Calculated properties

With PET-OMat-S (machine-learned potential), we obtain for Mo3Cr3Ga2 (R32) an average volume per atom of 13.7 Å³/atom.
Calculations on Si5GeN8 (Cc) with r2SCAN yield an average volume per atom of 10.7 Å³/atom.
With PBE, we obtain for YMn16Ga12 (I-43m) an average volume per atom of 14.7 Å³/atom.
Calculations on TaNbS5 (Amm2) with SevenNet-0 (machine-learned potential) (remark: doubtful: it relaxed to a cell whose proportions differ from the given one's by over 8%) yield an average volume per atom of 25.2 Å³/atom.
With GFN1-xTB (tight binding), we obtain for Sn2GeSi (C2/m) ((100) plane strained biaxially by +3%) an average volume per atom of 28.3 Å³/atom.
With PBE, we obtain for iridium monosilicide (P213) an average volume per atom of 13.6 Å³/atom. In the lab, IrSi (Pnma) shows a volume of 13.99 Å³/atom (diffraction).
With PBE, we obtain for BaZrSn2O7 (Imma) an average volume per atom of 14.1 Å³/atom.
With PBEsol, we obtain for MoCr3 (Cmmm) ([010] axis strained uniaxially by +1%) an average volume per atom of 12.3 Å³/atom.
With PBE, we obtain for YSc3Al2N6 (Cm) ([001] axis strained uniaxially by -1.5%) an average volume per atom of 11.4 Å³/atom.
Calculations on Cr2FeRuN (P4/mmm) (under 4.5 GPa) with PBE yield an average volume per atom of 10.7 Å³/atom.
Calculations on NaLi2F3 (Immm) (under 3 GPa) with SevenNet-l3i5 (machine-learned potential) yield an average volume per atom of 9.6 Å³/atom.
Calculations on TiO2 (P6222) (+2% biaxial strain in the (10-10) plane) with optB88-vdW yield an average volume per atom of 20.2 Å³/atom. In experiments on unstrained TiO2 (P42/mnm), the volume is 10.41 Å³/atom (diffraction).